Simulation summary

compound  symmetry  case  functional  remark  result  lab value
Y₃GaN  Pm3̄m, #221  +0.8% uniaxial strain parallel to [001]  r2SCAN meta-GGA  -  density 5.448 g/cm³; mean distance to the nearest neighbour 2.565 Å; shortest distance from Ga to its first shell of neighbours 3.345 Å; longest distance from Ga to its first shell of neighbours 3.360 Å; mean transverse strain -0.133 %  -
CuO (copper monoxide)  P4₂/mmc, #131  -0.8% uniaxial strain parallel to [100]  PET-MAD-S 1.6 (machine-learned potential)  without LO-TO splitting  top optical phonon 544 cm-1  unstrained CuO (monoclinic (tenorite), C2/c): highest zone-centre phonon 625 cm⁻¹ (powder, 300 K, Raman spectroscopy)
Cu3AgCl4  I-42m  +0.8% biaxial strain in the (001) plane  r²SCAN+D4  -  calculated band gap 0.8 eV  -
BeMn₃Se₄  Cm, #8  -  HSEsol  -  net moment 0.0 μB/atom  -
KLi₄NBr₂  R3̄m, #166  -  GGA-PBEsol  doubtful  mean electronic relative permittivity 3.944; long-wavelength refractive index (mean over directions) 1.986  -
PtCu₂Al  F4̄3m, #216  -  HSE06 hybrid DFT  without LO-TO splitting  top optical phonon 278 cm-1  -
LaRu₂Zn₃  P6/mmm, #191  -  SevenNet-l3i5 (machine-learned potential)  -  volume 18 Å³/atom  -
BaSrAl₄  Imm2, #44  -  r2SCAN meta-GGA  -  density of states within about 0.2 eV of the Fermi level 0.130 states/eV per atom; Drude plasma energy (mean over directions) 2.058 eV; resistivity times mean free path, ρλ (mean over directions) 70.40 10⁻¹⁶ Ω m²  -
TaZrVN₃  P6̄, #174  -  optB88-vdW  -  density of states within about 0.2 eV of the Fermi level 0.403 states/eV per atom  -
Li₂GeN₂  I4/mmm, #139  -  r2SCAN meta-GGA  -  energy of formation -0.1 eV/atom  -
TaVNi6  Cmmm  +1% uniaxial strain along [100]  optB88-vdW  -  calculated band gap 0.0 eV  -
Cu₃Al₃Se₄S₂  Cm, #8  -  HSE06 hybrid DFT  -  energy of formation -0.7 eV/atom  -
NiPtCuAl  Pmmm, #47  -  HSE06 hybrid DFT  without LO-TO splitting  top optical phonon 290 cm-1  -
AuCuSb₂  Amm2, #38  -  r²SCAN+SOC  -  volume 23 Å³/atom  -
Cu₂ZnGeTe₂Se₂  P1, #1  -  GGA-PBEsol  -  volume 24 Å³/atom  -
GaPO₄ (gallium(III) phosphate)  I4̄, #82  +0.5% uniaxial strain parallel to [110]  DSH  -  calculated smallest direct gap 10.02 eV  unstrained GaPO4 (P3121): band gap 7.1 eV
Cu4AlGaS6  Cm  -1.2% biaxial strain in the (001) plane  HSE06 hybrid DFT  -  volume 18 Å³/atom  -
Be₃Zn₂O₅  R3m, #160  -  GGA-PBEsol  -  energy of formation -2.1 eV/atom  -
Sn5Si2C  P3m1  -  GGA-PBEsol  -  elastic constant C33 128.7 GPa; elastic constant C44 24.00 GPa; Poisson's ratio (Hill average) 0.300; longitudinal speed of sound in a polycrystal 4.141 km/s; transverse speed of sound in a polycrystal 2.212 km/s; elastic Debye temperature 248.9 K  -
MgHg₄SeTe₄  R3m, #160  -  optB88-vdW  -  energy of formation -0.3 eV/atom  -
LiZn2GaMg  I-4m2  -  HISS  -  lowest optical phonon at the zone centre (negative if imaginary) 63.53 cm⁻¹  -
Cr₃N₂  R3̄m, #166  -  HSE06 hybrid DFT  -  density of states within about 0.2 eV of the Fermi level 0.343 states/eV per atom; spin polarisation near the Fermi level -0.49 %; largest spin moment on one atom 2.669 μB  -
Pd5Ni  P4/mmm  -  r²SCAN+SOC  -  density of states within about 0.2 eV of the Fermi level 1.138 states/eV per atom; largest spin moment on one atom 1.036 μB; largest orbital moment on one atom, in size 0.070 μB  -
AgAuBi₂O₄  C2/m, #12  -  HSE06 hybrid DFT  -  longitudinal speed of sound in a polycrystal 2.870 km/s; transverse speed of sound in a polycrystal 1.523 km/s; elastic Debye temperature 191.6 K  -
MgPb₄Se₂Te₃  R3m, #160  -  HISS  -  volume 40 Å³/atom  -
Sr2BN2Cl  R-3m  -  HSE06 hybrid DFT  -  calculated smallest direct gap 3.921 eV  -
ScGa₂Al₂N₅  R3m, #160  -  evGW0@r²SCAN  -  calculated smallest direct gap 3.953 eV  -
Sn4TiS4Se6  P3m1  at 1 GPa  rVV10  -  volume 24 Å³/atom  -
HgCd₃S₄  P4̄m2, #115  at the lattice parameters of HgZn₃S₄  GGA-PBEsol  -  mean distance to the nearest neighbour 2.373 Å; mean distance from the Cd site to its 4 nearest neighbours 2.370 Å  -
SrZrRhAl  F4̄3m, #216  -  GGA-PBEsol  -  energy of formation -0.1 eV/atom  -
Ga5Al2PAs6  R3m  -  r2SCAN meta-GGA  -  lowest optical phonon at the zone centre (negative if imaginary) 37.50 cm⁻¹  -
Sr₃Ti₂SnO₉  P3̄m1, #164  -  GGA-PBEsol  -  lowest optical phonon at the zone centre (negative if imaginary) -30.56 cm⁻¹; mean electronic relative permittivity 5.342; long-wavelength refractive index (mean over directions) 2.311; birefringence (extraordinary less ordinary index) -0.025  -